Simulation summary

Calculations on CrHfN2 [#123] with SevenNet-l3i5 (machine-learned potential) yield a Hill-averaged shear modulus GH of 73.99 GPa, a VRH-averaged elastic modulus E of 201.3 GPa, an elastic constant C11 of 330.9 GPa, an elastic constant C12 of 193.4 GPa, an elastic constant C13 of 170.1 GPa and an elastic constant C33 of 446.5 GPa.
Calculations on alpha-tin with GFN1-xTB (tight binding) yield a Hill-averaged shear modulus GH of 17.69 GPa, a VRH-averaged elastic modulus E of 48.24 GPa, an elastic constant C11 of 74.46 GPa, an elastic constant C12 of 50.86 GPa, an elastic constant C44 of 23.21 GPa and a ν_VRH of 0.363. Experiment gives it a C11 of 69 GPa (inelastic neutron scattering), a C12 of 29 GPa (diamond) and a C44 of 36.2 GPa (gray tin, 300 K). Experiment gives Sn (I41/amd) a shear modulus of 20.8 GPa, a Young's modulus of 55 GPa (polycrystal, rolled) and a Poisson's ratio of 0.33 (293 K, annealed).
With PET-MAD-S 1.6 (machine-learned potential), we obtain for VW2MoSi8 [#10] a Hill-averaged shear modulus GH of 168.3 GPa, a VRH-averaged elastic modulus E of 391.7 GPa, a ν_VRH of 0.164, a polycrystalline longitudinal sound velocity of 7.318 km s⁻¹, an aggregate shear-wave velocity VS of 4.641 km s⁻¹ and a Debye temperature from elastic wave velocities of 644.8 K.
With SevenNet-0 (machine-learned potential), we obtain for MgCdZn2O4 [#8] a Hill-averaged shear modulus GH of 33.46 GPa, a VRH-averaged elastic modulus E of 91.57 GPa, a ν_VRH of 0.368, a polycrystalline longitudinal sound velocity of 5.602 km s⁻¹, an aggregate shear-wave velocity VS of 2.557 km s⁻¹ and a Debye temperature from elastic wave velocities of 360.8 K.